Simulation summary

D022 Pd$_3$In, starting from I4/mmm structure 2 by revPBE => N(E) within ~0.2 eV of E$_F$ 0.402 states/eV per atom, average band velocity magnitude at E$_F$ 6.603 10⁵ m/s, ΔE relative to I4/mmm (form 1) 2.350 meV per atom
TiWAl2 (space group Pmmm), +4.5% shear strain between [001] and [010] by DFT-PBE => N(E) within ~0.2 eV of E$_F$ 0.520 states/eV per atom, average band velocity magnitude at E$_F$ 4.209 10⁵ m/s
SrSi$_2$Ge (space group P4/mmm), at 0.5 GPa by PBE+SOC (remark: doubtful) => N(E) within ~0.2 eV of E$_F$ 0.262 states/eV per atom, average band velocity magnitude at E$_F$ 6.390 10⁵ m/s
NiPt (space group R$\bar{3}$m) by DFT (r2SCAN) => N(E) within ~0.2 eV of E$_F$ 0.655 states/eV per atom, average band velocity magnitude at E$_F$ 5.293 10⁵ m/s, spin polarisation near the Fermi level -44.60 %, maximum atom-resolved spin moment 0.989 μ_B; vs experimental value: Ni0.5Pt0.5 (alloy, Fm-3m): ordered moment 0.28 μB (for Ni, magnetic diffuse neutron scattering)
CoIrPt2CuAl5 (space group Pm) by revTPSS => N(E) within ~0.2 eV of E$_F$ 0.306 states/eV per atom, spin polarisation near the Fermi level -2.13 %, maximum atom-resolved spin moment 0.628 μ_B
In2SbBr (space group P-6m2, No. 187), cell parameters taken from In2AsBr by DFT (LDA) => N(E) within ~0.2 eV of E$_F$ 0.395 states/eV per atom
L12 Fe$_3$Ga by DFT-PBEsol (remark: doubtful) => N(E) within ~0.2 eV of E$_F$ 0.452 states/eV per atom, spin polarisation near the Fermi level -26.28 %
MoTiCr2N4 (space group P2/m) by LDA (VWN) => N(E) within ~0.2 eV of E$_F$ 0.573 states/eV per atom, spin polarisation near the Fermi level 14.01 %, maximum atom-resolved spin moment 2.017 μ_B
TiVC$_2$ (space group R$\bar{3}$m), (11$\bar{2}$0) in-plane biaxial strain of -2% by vdW-DF => N(E) within ~0.2 eV of E$_F$ 0.405 states/eV per atom, average band velocity magnitude at E$_F$ 4.125 10⁵ m/s
Zr$_2$N (space group P4$_2$/mnm) by DFT-PBEsol => N(E) within ~0.2 eV of E$_F$ 0.522 states/eV per atom
RuNbO$_4$ (space group Cmmm), (001) plane strained biaxially by +2.4%, remaining dimensions unchanged by DFT (r2SCAN) => N(E) within ~0.2 eV of E$_F$ 0.356 states/eV per atom, spin polarisation near the Fermi level -69.54 %, maximum atom-resolved spin moment 1.009 μ_B
body-centered cubic cobalt by DFT-PBEsol => N(E) within ~0.2 eV of E$_F$ 1.505 states/eV per atom, average band velocity magnitude at E$_F$ 3.111 10⁵ m/s, spin polarisation near the Fermi level -80.93 %, maximum atom-resolved spin moment 1.697 μ_B; vs experimental value: Co (Im-3m): ordered moment 1.7 μB (film, for Co)